First-principles data

CdSiF₆ (#148) by hybrid DFT (HSE06) → computed bandgap 7.41 eV
AgY₂Ga (#225), using the MgY₂Ag cell parameters by HSE12s → computed bandgap 0.00 eV
ZrAgGa (Amm2) by HSE12s → computed bandgap 0.00 eV
AgCuSr₂ (#123) by HISS → computed bandgap 0.00 eV
GaLi₃ (#225) by HSEsol → computed bandgap 0.00 eV
Pb2Cd2SSe3 (Pm), +3.6% shear strain between [001] and [010] by DD-RSH-CAM → computed bandgap 0.90 eV
Si (Ia-3), +3% uniaxial strain along [001], other dimensions held by TPSS → computed bandgap 0.00 eV; vs experimental value: unstrained Si (Ia-3): band gap = 0.03 eV (far-infrared transmission)
CaRbCsBr₄ (#107), using the CsRbCaCl₄ cell parameters by DFT (r2SCAN) → computed bandgap 5.10 eV
IrTlS₂ (#166) by hybrid DFT (HSE06) → computed bandgap 0.50 eV
SrAl₂O₄ (strontium monoaluminate) (#62) by MGGAC → computed bandgap 5.45 eV; vs experimental value: SrAl2O4 (P21): optical gap = 6.5 eV (onset of fundamental absorption in VUV spectra)
Cs3KAu2AsP (Pm), -2% biaxial strain in the (001) plane by DD-r2SCANH → computed bandgap 1.70 eV
NbPtAl2 (P4/mmm), +0.75% uniaxial strain along [001] by hybrid DFT (HSE06) → computed bandgap 0.00 eV
AlB₂Sb₃ (#156) by DFT-LDA → computed bandgap 0.00 eV
Sn2Mo2SSe7 (P3m1) by rev-vdW-DF2 → computed bandgap 0.00 eV
Fe2Co (P-3m1), -1.5% biaxial strain in the (0001) plane by hybrid DFT (HSE06) → computed bandgap 0.00 eV
TlRb₂I₃ (#71), +1.5% biaxial strain in (001), no Poisson relaxation by hybrid DFT (HSE06) → computed bandgap 4.21 eV
KAu (potassium auride) (#225) by DFT (PBEsol) → computed bandgap 2.14 eV
Al₅Ru (#189) by HISS → computed bandgap 0.00 eV
GaAuTi (#216) by hybrid DFT (HSE06) → computed bandgap 0.97 eV
AlGaRu₂ (#123) by PBEsol+DMFT → computed bandgap 0.00 eV
Co₂LaB₂ (#139), under an applied pressure of 6 GPa by hybrid DFT (HSE06) → computed bandgap 0.00 eV; vs experimental value: Co2LaB2 (I4/mmm) at ambient pressure: band gap = 0 eV (metallic, no gap)
AsSCl (#11) by rVV10 → computed bandgap 1.22 eV
Li2AgBiBr6 (R3) by hybrid DFT (HSE06) → computed bandgap 3.61 eV
Al₃Ru₂ (#164) by DFT (r2SCAN) → computed bandgap 0.00 eV